Simulation summary

r²SCAN gives Ag$_6$CuPd [Fmmm] a volume of 16.3 Å³ per atom. GGA-PBEsol predicts that Cd8S3O2SeTe2 [Pmm2] has a volume of 24.8 Å³ per atom. rVV10 predicts that SnZrHfS$_6$ [R3] has a volume of 23.4 Å³ per atom. DFT-LDA gives Sn$_4$CuNi$_2$ [R$\bar{3}$m] a volume of 18.0 Å³ per atom. GGA-PBEsol gives Bi$_8$Mg$_4$Eu$_3$Sr [Amm2] a volume of 29.2 Å³ per atom. r²SCAN predicts that Ba$_4$S$_3$O [P$\bar{4}$3m] has a volume of 38.0 Å³ per atom. HSE gives BiSc$_2$La$_2$Sb [I4mm] a volume of 29.2 Å³ per atom. r²SCAN gives Cd$_3$SSe$_2$ [Cc] a volume of 27.6 Å³ per atom. DFT-LDA predicts that Al$_2$SrS$_4$ [I422] has a volume of 21.9 Å³ per atom. In the lab, Zr2Cu (I4/mmm) shows a volume of 19.33 Å³/atom (diffraction). r²SCAN gives Zr2Cu [I4/mmm] a volume of 19.3 Å³ per atom. HSE gives Be$_4$Si$_3$CN$_8$ [C2] a volume of 7.7 Å³ per atom. SevenNet-0 (machine-learned potential) predicts that ordered Mg$_{1.5}$Zn$_{1.5}$PdAu$_2$ [Imm2] (remark: doubtful: it relaxed to a cell whose proportions differ from the given one's by over 8%) has a volume of 16.4 Å³ per atom. As measured, WB2 (P6/mmm) has a volume of 8.03 Å³/atom (diffraction). PET-OMAD-S (machine-learned potential) predicts that AlB2-type WB$_2$ [P6/mmm] has a volume of 8.7 Å³ per atom. rVV10 predicts that ordered VSe$_{0.75}$S$_{1.25}$ [Cm] has a volume of 18.9 Å³ per atom. rVV10 predicts that ReMoS$_2$Te$_2$ [Cm] has a volume of 22.4 Å³ per atom. GFN1-xTB (tight binding) predicts that ordered InAs$_{0.4}$P$_{0.4}$Sb$_{0.2}$ [P1] has a volume of 28.4 Å³ per atom.